DFT results

With PBEsol on HSE06 bands with spin–orbit coupling, we obtain for HfPtSi (F-43m) (+1% uniaxial strain along [001]) an electron mobility at 300 K (mean over directions) of 56.52 cm²/(V s), an electron mobility at 300 K (along the stress) of 61.63 cm²/(V s), an electron mobility at 300 K (across the stress, on average) of 53.97 cm²/(V s), a hole mobility at 300 K (mean over directions) of 137.7 cm²/(V s), a hole mobility at 300 K (along the stress) of 127.4 cm²/(V s) and a hole mobility at 300 K (across the stress, on average) of 142.8 cm²/(V s).
With PBEsol on HSE06 bands with spin–orbit coupling, we obtain for AlBN2 (P3m1) (+2.25% shear strain between [11-20] and [1-100]) an electron mobility at 300 K (mean over directions) of 124.5 cm²/(V s).
With PBEsol on HSE06 bands with spin–orbit coupling, we obtain for HfSiC2 (P3m1) (uniaxially strained by -1% along [0001]) (remark: doubtful) an electron mobility at 300 K (mean over directions) of 618.2 cm²/(V s) and an electron mobility at 300 K (across the stress, on average) of 858.6 cm²/(V s).
With PBEsol on HSE06 bands with spin–orbit coupling, we obtain for Al2GaBN4 (I-4) (at p = 9 GPa) an electron mobility at 300 K (mean over directions) of 561.7 cm²/(V s), an electron mobility at 300 K (in the basal plane) of 628.1 cm²/(V s), an electron mobility at 300 K (along c) of 428.9 cm²/(V s), a hole mobility at 300 K (mean over directions) of 80.68 cm²/(V s) and a hole mobility at 300 K (in the basal plane) of 80.72 cm²/(V s).
With PBEsol on HSE06 bands with spin–orbit coupling, we obtain for GeGaAsTe (P3m1) an electron mobility at 300 K (mean over directions) of 2432 cm²/(V s), an electron mobility at 300 K (in the basal plane) of 2326 cm²/(V s), an electron mobility at 300 K (along c) of 2643 cm²/(V s), a hole mobility at 300 K (mean over directions) of 1269 cm²/(V s), a hole mobility at 300 K (in the basal plane) of 764.9 cm²/(V s) and a hole mobility at 300 K (along c) of 2277 cm²/(V s).
Calculations on rutile SnO2 (P4_2/mnm) ((100)-plane biaxial strain: +1%) with PBEsol on HSE06 bands with spin–orbit coupling yield an electron mobility at 300 K (mean over directions) of 392.8 cm²/(V s), an electron mobility at 300 K (in the strained plane, on average) of 422.3 cm²/(V s) and an electron mobility at 300 K (normal to the strained plane) of 333.7 cm²/(V s). As measured, SnO2 (rutile, P42/mnm) has an electron mobility of 240 cm²/(V s) (highest reported, undoped).
With PBEsol on HSE06 bands with spin–orbit coupling, we obtain for CdMgO2 (R-3m) an electron mobility at 300 K (mean over directions) of 295.8 cm²/(V s), an electron mobility at 300 K (in the basal plane) of 274.5 cm²/(V s) and an electron mobility at 300 K (along c) of 338.4 cm²/(V s).
With PBEsol on HSE06 bands with spin–orbit coupling, we obtain for B4P2AsSb (P-4m2) (remark: doubtful) an electron mobility at 300 K (mean over directions) of 1319 cm²/(V s), an electron mobility at 300 K (in the basal plane) of 1852 cm²/(V s), an electron mobility at 300 K (along c) of 253.4 cm²/(V s), an electron mobility at 300 K (along the stress) of 253.4 cm²/(V s), an electron mobility at 300 K (across the stress, on average) of 1852 cm²/(V s) and a hole mobility at 300 K (mean over directions) of 4335 cm²/(V s).
Calculations on GaN ((10-10)-plane biaxial strain: -1%) with PBEsol on HSE06 bands with spin–orbit coupling yield an electron mobility at 300 K (mean over directions) of 1666 cm²/(V s), an electron mobility at 300 K (in the strained plane, on average) of 1611 cm²/(V s), an electron mobility at 300 K (normal to the strained plane) of 1776 cm²/(V s), a hole mobility at 300 K (mean over directions) of 89.35 cm²/(V s), a hole mobility at 300 K (in the strained plane, on average) of 108.2 cm²/(V s) and a hole mobility at 300 K (normal to the strained plane) of 51.68 cm²/(V s). Experimentally, unstrained GaN (2H, P63mc) has an electron mobility of 900 cm²/(V s). Experimentally, unstrained GaN (P63mc) has a hole mobility of 0.001 m²/(V s) (298 K, low field).
With PBEsol on HSE06 bands with spin–orbit coupling, we obtain for GaKSi (P6_3/mmc) an electron mobility at 300 K (mean over directions) of 246.1 cm²/(V s), an electron mobility at 300 K (in the basal plane) of 312.6 cm²/(V s), an electron mobility at 300 K (along c) of 113.2 cm²/(V s), a hole mobility at 300 K (mean over directions) of 155.0 cm²/(V s), a hole mobility at 300 K (in the basal plane) of 228.0 cm²/(V s) and a hole mobility at 300 K (along c) of 9.132 cm²/(V s).
Calculations on GaScN2 (P3m1) with PBEsol on HSE06 bands with spin–orbit coupling (remark: doubtful: the result may have an error that comes from the set-up or the analysis) yield an electron mobility at 300 K (mean over directions) of 751.7 cm²/(V s), an electron mobility at 300 K (in the basal plane) of 908.0 cm²/(V s), an electron mobility at 300 K (along c) of 438.9 cm²/(V s), an electron mobility at 300 K (along the stress) of 908.0 cm²/(V s) and an electron mobility at 300 K (across the stress, on average) of 673.5 cm²/(V s).
Calculations on HfPbO3 (R3m) with PBEsol on HSE06 bands with spin–orbit coupling yield an electron mobility at 300 K (mean over directions) of 72.02 cm²/(V s), an electron mobility at 300 K (in the basal plane) of 71.34 cm²/(V s), an electron mobility at 300 K (along c) of 73.37 cm²/(V s), an electron mobility at 300 K (in the strained plane, on average) of 71.34 cm²/(V s) and an electron mobility at 300 K (normal to the strained plane) of 73.37 cm²/(V s).
With PBEsol on HSE06 bands with spin–orbit coupling, we obtain for γ-InSe an electron mobility at 300 K (mean over directions) of 1035 cm²/(V s), an electron mobility at 300 K (in the basal plane) of 869.1 cm²/(V s), an electron mobility at 300 K (along c) of 1365 cm²/(V s), an electron mobility at 300 K (along the stress) of 869.1 cm²/(V s), an electron mobility at 300 K (across the stress, on average) of 1117 cm²/(V s) and a hole mobility at 300 K (mean over directions) of 126.3 cm²/(V s). Experimentally, InSe (R3m) has an electron mobility of 1390 cm²/(V s) (3.2e+14 carriers per cm³, in the basal plane, 295 K, Hall mobility, Hall effect). Experimentally, InSe (phase not stated) has a hole mobility of 5 cm²/(V s).
Calculations on AlInSc2N4 (Cmmm) ((100)-plane biaxial strain: -3%) with PBEsol on HSE06 bands with spin–orbit coupling yield an electron mobility at 300 K (mean over directions) of 335.3 cm²/(V s), an electron mobility at 300 K (normal to the strained plane) of 491.0 cm²/(V s), a hole mobility at 300 K (mean over directions) of 310.4 cm²/(V s), a hole mobility at 300 K (in the strained plane, on average) of 347.8 cm²/(V s) and a hole mobility at 300 K (normal to the strained plane) of 235.5 cm²/(V s).
Calculations on BeZnGe2N4 (I-4) with PBEsol on HSE06 bands with spin–orbit coupling yield an electron mobility at 300 K (mean over directions) of 1104 cm²/(V s), an electron mobility at 300 K (in the basal plane) of 1114 cm²/(V s), an electron mobility at 300 K (along c) of 1083 cm²/(V s), a hole mobility at 300 K (mean over directions) of 99.89 cm²/(V s), a hole mobility at 300 K (in the basal plane) of 104.2 cm²/(V s) and a hole mobility at 300 K (along c) of 91.32 cm²/(V s).
With PBEsol on HSE06 bands with spin–orbit coupling, we obtain for MgZnTe2 (P-4m2) (+1.5% biaxial strain in the (100) plane) an electron mobility at 300 K (mean over directions) of 574.9 cm²/(V s), an electron mobility at 300 K (in the strained plane, on average) of 583.5 cm²/(V s), an electron mobility at 300 K (normal to the strained plane) of 557.6 cm²/(V s), a hole mobility at 300 K (mean over directions) of 81.74 cm²/(V s), a hole mobility at 300 K (in the strained plane, on average) of 50.84 cm²/(V s) and a hole mobility at 300 K (normal to the strained plane) of 143.6 cm²/(V s).
With PBEsol on HSE06 bands with spin–orbit coupling, we obtain for Al2GaAs3 (I-4m2) (uniaxially strained by +1% along [001]) an electron mobility at 300 K (mean over directions) of 421.6 cm²/(V s), an electron mobility at 300 K (along the stress) of 531.7 cm²/(V s), an electron mobility at 300 K (across the stress, on average) of 366.6 cm²/(V s), a hole mobility at 300 K (mean over directions) of 281.5 cm²/(V s), a hole mobility at 300 K (along the stress) of 239.9 cm²/(V s) and a hole mobility at 300 K (across the stress, on average) of 302.3 cm²/(V s).
With PBEsol on HSE06 bands with spin–orbit coupling, we obtain for trigonal Se (P3121) (+1.6% biaxial strain in the (11-20) plane) an electron mobility at 300 K (mean over directions) of 336.0 cm²/(V s), an electron mobility at 300 K (in the strained plane, on average) of 391.2 cm²/(V s) and an electron mobility at 300 K (normal to the strained plane) of 225.7 cm²/(V s). In experiments on unstrained Se (P3121), the electron mobility is 2 cm²/(V s) (293 K).
With PBEsol on HSE06 bands with spin–orbit coupling, we obtain for Ga2AlP3 (I-4m2) (+3% biaxial strain in the (001) plane) an electron mobility at 300 K (mean over directions) of 350.3 cm²/(V s), an electron mobility at 300 K (in the strained plane, on average) of 475.8 cm²/(V s), an electron mobility at 300 K (normal to the strained plane) of 99.34 cm²/(V s), a hole mobility at 300 K (mean over directions) of 455.0 cm²/(V s), a hole mobility at 300 K (in the strained plane, on average) of 369.5 cm²/(V s) and a hole mobility at 300 K (normal to the strained plane) of 626.1 cm²/(V s).
With PBEsol on HSE06 bands with spin–orbit coupling, we obtain for GaInMgO4 (R3m) ((0001)-plane biaxial strain: -3%) an electron mobility at 300 K (mean over directions) of 243.8 cm²/(V s), an electron mobility at 300 K (in the strained plane, on average) of 265.5 cm²/(V s) and an electron mobility at 300 K (normal to the strained plane) of 200.5 cm²/(V s).
Calculations on ZnSe with PBEsol on HSE06 bands with spin–orbit coupling yield an electron mobility at 300 K (mean over directions) of 741.0 cm²/(V s), an electron mobility at 300 K (along the stress) of 741.0 cm²/(V s), an electron mobility at 300 K (across the stress, on average) of 741.0 cm²/(V s), a hole mobility at 300 K (mean over directions) of 68.30 cm²/(V s), a hole mobility at 300 K (along the stress) of 68.30 cm²/(V s) and a hole mobility at 300 K (across the stress, on average) of 68.30 cm²/(V s). Experimentally, it has an electron mobility of 540 cm²/(V s) (sphalerite, 298 K) and a hole mobility of 28 cm²/(V s) (zincblende, 300 K, intrinsic).
Calculations on Mg2SSe (P-4m2) (uniaxially strained by -2.4% along [001]) with PBEsol on HSE06 bands with spin–orbit coupling yield an electron mobility at 300 K (mean over directions) of 231.6 cm²/(V s), an electron mobility at 300 K (along the stress) of 236.1 cm²/(V s), an electron mobility at 300 K (across the stress, on average) of 229.3 cm²/(V s), a hole mobility at 300 K (mean over directions) of 12.18 cm²/(V s), a hole mobility at 300 K (along the stress) of 10.41 cm²/(V s) and a hole mobility at 300 K (across the stress, on average) of 13.06 cm²/(V s).
With PBEsol on HSE06 bands with spin–orbit coupling, we obtain for Al3PAs2 (I-4m2) an electron mobility at 300 K (mean over directions) of 490.1 cm²/(V s), an electron mobility at 300 K (in the basal plane) of 481.7 cm²/(V s), an electron mobility at 300 K (along c) of 507.0 cm²/(V s), an electron mobility at 300 K (in the strained plane, on average) of 481.7 cm²/(V s), an electron mobility at 300 K (normal to the strained plane) of 507.0 cm²/(V s) and a hole mobility at 300 K (mean over directions) of 183.7 cm²/(V s).
With PBEsol on HSE06 bands with spin–orbit coupling, we obtain for Al2GaPAs2 (P3m1) ((0001)-plane biaxial strain: -1.2%) an electron mobility at 300 K (mean over directions) of 385.7 cm²/(V s), an electron mobility at 300 K (in the strained plane, on average) of 358.8 cm²/(V s), an electron mobility at 300 K (normal to the strained plane) of 439.4 cm²/(V s), a hole mobility at 300 K (mean over directions) of 391.1 cm²/(V s), a hole mobility at 300 K (in the strained plane, on average) of 550.3 cm²/(V s) and a hole mobility at 300 K (normal to the strained plane) of 72.74 cm²/(V s).